## CrRh (Pmma)
r²SCAN results
absorption of a small sphere in water (400 to 700 nm): 10 μm²/μm³
absorption of a small sphere in water (700 to 1350 nm): 2.9 μm²/μm³

## La8Au2Zn (C2/m)
r²SCAN results
field gradient Vzz (Zn): -1.66 ×10²¹ V/m²
field gradient's asymmetry (Zn): 0.09
quadrupole coupling size (Zn): 4.90 MHz
highest NQR line (Zn): 1.47 MHz

## AgGeSeS2 (C2/m)
r2SCAN+rVV10 results
site moments (Ag): 0.12 μB
site moments (Se): 0.09 μB

## Li6CuB4O10 (P-1, no. 2)
r²SCAN results
magnetisation: 0.059 T

## C5H3ClCuN2O2 (Pbcm)
r2SCAN+rVV10 results
nearest neighbours (C–H): 1.08 Å
nearest neighbours (C–O): 1.26 Å
nearest neighbours (C–N): 1.33 Å
nearest neighbours (Cu–N): 1.94 Å
nearest neighbours (Cu–Cl): 2.61 Å

## ilmenite-type ZnSiO3 (R-3, no. 148)
r²SCAN results
volume: 9.0 Å³/atom
experiment: ZnSiO3 (C2/c): volume = 11.05 Å³/atom (diffraction)

## Co2PuBr8 (C2/m)
r2SCAN+U+rVV10 results
electrons per atom (filled shells, Co 3d): 7.3
band centre from the valence band top (filled shells, Co 3d): -3.62 eV
electrons per atom (filled shells, Pu 6d): 2.3
electrons per atom (filled shells, Pu 5f): 5.0
band centre from the valence band top (filled shells, Pu 5f): -1.67 eV
electrons per atom (filled shells, Br 4p): 5.3

## La3SbS2 (Immm)
r2SCAN+rVV10 results
elastic constant (C44): 21.8 GPa
elastic constant (C55): 79.7 GPa
elastic constant (C66): 24.1 GPa

## Ca3AgGa2 (Cmmm, no. 65)
r²SCAN results
interband ε2 (3 eV): 7.0
interband ε2 (5 eV): 4.2

## BiMnSe3 (P2_1/m, no. 11)
r2SCAN+rVV10 results
band centre from the Fermi level (filled shells, Se 4p): -2.98 eV

## Pd3Pt2Sb2 (C2/m)
r²SCAN results
states at the Fermi level: 0.40 per eV per atom

## CsLiPuBr6 (P-31c, no. 163)
r2SCAN+rVV10 shifted to the HSE06 gap results
calculated onset above band gap: 0.08 eV
onset of direct absorption at 10 per μm: 2.99 eV
direct absorption at 589 nm: 0.00 per μm
efficiency of an ideal solar cell 0.5 μm thick by direct absorption: 14.0 %

## Y2PdPt (P2_1/m, no. 11)
r²SCAN results
unscreened plasma energy of free electrons: 4.35 eV
least unscreened plasma energy over polarisations: 3.33 eV
lowest plasmon: 11.82 eV
sunlight absorbed by an opaque piece: 44 %
daylight through a 10 nm film: 31 %
width of hyperbolic range: 0.00 eV

## ScIn2F6 (P-1, no. 2)
r²SCAN results
permittivity at 633 nm (ε1): 0.88
permittivity at 633 nm (ε2): 0.11

## K2ScSbTe4 (P2/m, no. 10)
r2SCAN+rVV10 results
electron mass (along b): 0.25 m_e
electron mass (at 6° from a): 0.43 m_e
electron mass (at 6° from the normal to the ab plane): 1.5 m_e

## Ta2Nb3B6 (Cmmm, no. 65)
r²SCAN results
nearest neighbours (B–B): 1.81 Å
nearest neighbours (Nb–B): 2.37 Å
nearest neighbours (Ta–B): 2.40 Å